{"formula": "Mn2FeNi", "sg": "P4/mmm", "xc": "optB88-vdW", "volume per atom [A^3/atom]": 11.7}
{"formula": "ordered W0.75Mo0.25S2", "sg": "P-6m2, #187", "xc": "PBE+D3(BJ)", "volume per atom [A^3/atom]": 17.4}
{"formula": "zinc-blende CdS", "sg": "F-43m", "case": "-1% uniaxial strain along [001]", "lab value": "unstrained CdS (F-43m): volume 24.81 Å³/atom (diffraction)", "xc": "PBEsol", "volume per atom [A^3/atom]": 24.8}
{"formula": "ordered ReSe0.5Te1.5", "sg": "P3m1, #156", "xc": "rev-vdW-DF2", "volume per atom [A^3/atom]": 24.4}